DFT results

Formula  Space group  experiment  Theory  Result
Sn2SbSF5  Pm  -  DFT-r2SCAN  formation energy per atom -1.93 eV atom⁻¹
Li2AgAs  F-43m  -  DFT-HSE06  volume per atom 15.6 A^3/atom
potassium nickel sulfide (K2NiS2)  Ibam  -  r2SCAN+rVV10  volume per atom 24.9 A^3/atom
scandium iron gallium silicide (ScFeGa4Si)  P4/mmm  -  DFT-r2SCAN  spin polarization of the current (negative for minority spin) 0.0 %; smallest principal value of the plasma frequency tensor 2.82 eV; ωp (maximum over directions) 4.21 eV; resistivity × mean free path (ρλ) 19.0 10⁻¹⁶ Ω m²; best-axis ρλ product 15.9 10⁻¹⁶ Ω m²; resistivity × electron MFP, worst axis 31.5 10⁻¹⁶ Ω m²
sodium strontium rhenium oxide (NaSr2ReO6)  I4/m  -  DFT-r2SCAN  calculated Kane energy at the minimum direct band gap 0.00 eV
NaLi5Sn2 intermetallic  I4_1/amd  -  DFT-r2SCAN  magnetic moment 0.00 μB/atom
Rb4Ta3SbO12  C2  -  DFT-r2SCAN  hydrostatic piezoelectric charge coefficient 1.8 pC/N; lowest principal piezoelectric d coefficient (E ∥ polar axis) -1.1 pC/N; highest piezoelectric charge constant in shear 5.5 pC/N; maximum thickness-shear electromechanical coupling coefficient k² 0.9 %
GaGeSe  P63mc  -  r2SCAN+rVV10  electron density-of-states effective mass 0.10 m_0; effective electron mass mn* in the direction of lowest mass 0.09 m_0; m*e along the heaviest axis 0.12 m_0; interband spacing to the next-higher band at the electron band edge 0.69 eV; hole DOS mass 0.50 m_0; hole effective mass in the lightest direction 0.10 m_0
tetragonal spinel LiZnNbO4  -  -  DFT-r2SCAN  formation energy per atom -2.47 eV atom⁻¹
thallium lead niobium oxide (TlPb2Nb3O10)  P3m1  -  DFT-r2SCAN  electron density-of-states effective mass 0.92 m_0; effective electron mass mn* in the direction of lowest mass 0.57 m_0; m*e along the heaviest axis 10.74 m_0; interband spacing to the next-higher band at the electron band edge 0.42 eV; hole DOS mass 14.18 m_0; hole effective mass in the lightest direction 28.20 m_0
calcium tin nitride (CaSnN2)  R-3m  band gap = 2.3 eV (UV-vis diffuse reflectance)  DFT-HSE06  calculated smallest valence-to-conduction band separation at the same k-point 2.96 eV; theoretical density 5.99 g/cm^3; E_hull (compound itself excluded from the hull) -19 meV/atom
HfTiNCl2  P3m1  -  r2SCAN+rVV10  transparency bandwidth above the lowest plasmon energy 0.00 eV; width of the energy window where the principal components of Re ε differ in sign 1.13 eV; CIE 1976 a,b chroma 13; L* value 69; CIELAB a* -4; b* (yellowness/blueness) 12